DFT results

monoclinic ScGaO3 (C2/m), +2.4% (010) biaxial strain / DFT-PBE / V/N 13 Å3/atom
monoclinic Pd2FeNiO4 (C2/m) / DFT-PBE / mean distance d_avg of the 6 nearest atoms from the Fe site 1.925 Å
MgI2, free-standing 2D crystal / HSE06@PBE / calculated direct band gap 5.023 eV
InGaO3 (R32), on the lattice of InAlO3 / HSEsol / calculated energy band gap 3.7 eV [experiment: unstrained InGaO3 (β-Ga2O3 type, C2/m): band gap 3.3 eV (approximate)]
hexagonal Ag3Au3Sn2 (P-6m2) / optB86b-vdW (remark: doubtful: it includes the strain energy of another functional's geometry) / ΔH_f -0.1 eV per atom
Sn3Se4S2, free-standing 2D crystal, -1% in-plane uniaxial strain perpendicular to the shortest lattice vector / DFT-PBEsol / directional harmonic mean hole mass ⟨1/m_h*⟩⁻¹ 0.377 mₑ / strain energy per atom 0.935 meV/atom / in-plane uniaxial stress (+ tensile, − compressive) -0.666 N/m
27R-SiC (R3m), uniaxially strained by +1.5% along [1-100], zero transverse strain / Tersoff (force field) / strain energy per atom 3.471 meV/atom / applied uniaxial stress (σ > 0 for tension) 7.099 GPa
tetragonal InScPI (P4mm) / rev-vdW-DF2 / ΔH_f -0.7 eV per atom
orthorhombic AgCu3O2 (Cmce), biaxially strained by +2% in the (001) plane, cell otherwise fixed / DFT (LDA) / directional harmonic mean hole mass ⟨1/m_h*⟩⁻¹ 0.379 mₑ / strain energy per atom 5.189 meV/atom
trigonal Ti2MoCN2 (P-3m1), uniaxial strain ∥ [1-100]: +2.4% / DFT-r2SCAN / average transverse strain -0.599 %
scheelite SrWO4, uniaxial strain ∥ [001]: +2.4% / DFT-PBEsol (remark: without LO-TO splitting) / highest-frequency Γ mode without LO–TO splitting 911 cm⁻¹ [experiment: unstrained SrWO4 (I41/a): highest zone-centre phonon 921 cm⁻¹ (room-temperature Raman scattering)]
trigonal ordered Ga0.5Al0.5P (P3m1), P3m1 configuration, 25% heteroatomic pairs / DFT-PBE / E − E(P3m1 order, 38% unlike pairs) -0.539 meV/atom
Pb2SnTiO6 (P21/c) / DFT-PBEsol / V/N 13 Å3/atom
cubic K2SnCl6 (Fm-3m), under 1 GPa / DFT-HSE06 / calculated direct band gap 3.642 eV
monoclinic B3Al5N8 (Cm) / DFT-PBEsol / theoretical density 3.346 g/cm³ / mean nearest-neighbour distance 1.690 Å / a 19.35 Å / unit-cell parameter b 2.904 Å / unit-cell edge length c 5.104 Å / conventional unit-cell parameter β 104.8 degrees
ZnIn2S4, sheet, +3% uniaxial strain along a shortest lattice vector / TPSS (remark: doubtful) / work function 6.4 eV